TiCu3 [Pmmn] by PET-OMAD-S (machine-learned potential) -> volume per atom 12.4 Å^3/atom
Pb2SnZnS4 [Pm] by GGA-PBEsol -> volume per atom 27.0 Å^3/atom
orthorhombic B4PAsSb2 [Pmm2, No. 25], at 12 GPa by r²SCAN+D4 -> volume per atom 14.0 Å^3/atom
ZnAlAsSe [R3m] by r²SCAN+D3(BJ)-ATM -> volume per atom 22.5 Å^3/atom
orthorhombic CrSi2 [Fddd, No. 70] by revM06 -> volume per atom 11.4 Å^3/atom [lab value: CrSi2 (P6422): volume = 12.02 Å³/atom (diffraction)]
tetragonal BiCa4S2I [I4/mmm, No. 139] by DFT-LDA -> volume per atom 26.9 Å^3/atom
tetragonal GaIn2AsP2 [I-4m2, No. 119] by GFN1-xTB (tight binding) -> volume per atom 25.2 Å^3/atom
Zr2GaSb3 [P-4m2] by SCAN -> volume per atom 22.2 Å^3/atom